Computed values

| Compound | Space group | System | experimental value | Functional | Volume [Å³/atom] |
|---|---|---|---|---|---|
| In2B3P4As | R3m | - | - | r2SCAN+D3(BJ) | 16.9 |
| Zr2Fe2Al intermetallic | #71 | under uniaxial strain of +1.5% in the [100] direction | - | SevenNet-l3i5 (machine-learned potential) | 16.4 |
| InGa5As6 (indium gallium arsenide) | #115 | - | - | GFN1-xTB (tight binding) | 24.2 |
| TlK2InCl4 (thallium potassium indium chloride) | #10 | - | - | DFT-r2SCAN | 32.1 |
| Sc3Pt2 intermetallic | #164 | - | - | rev-vdW-DF2 | 20.2 |
| ScZnIn intermetallic | #216 | - | - | r2SCAN+rVV10 | 21.1 |
| Ta3Sn intermetallic | #123 | - | Ta3Sn (Pm-3n): volume = 18.36 Å³/atom (diffraction) | DFT-r2SCAN | 18.5 |
| K3Na3SbAs2H3 | R3 | - | - | DFT-PBEsol | 25.3 |
| Co2Sn3Pb | Fmm2 | at 2 GPa | - | DFT-r2SCAN | 18.3 |
| YTiIr2 | P4/mmm | - | - | r2SCAN+D3(BJ) | 17.0 |
| Fe4Pd5 intermetallic | #139 | - | - | DFT-PBEsol | 13.4 |
| Heusler TiFe2Sn | - | - | volume = 14.01 Å³/atom (diffraction) | HISS | 13.1 |
| AlBN2 | #115 | under 2.5 GPa | - | PET-OMat-S (machine-learned potential) | 8.1 |
| Bi2Te2O7 | C2/m | - | - | DFT-HSE06 | 17.6 |
| AgGa2AsSe2 | #119 | - | - | r2SCAN+SOC | 24.2 |
| Na2SnF6 (sodium tin fluoride) | #162 | - | - | DFT-PBEsol | 13.8 |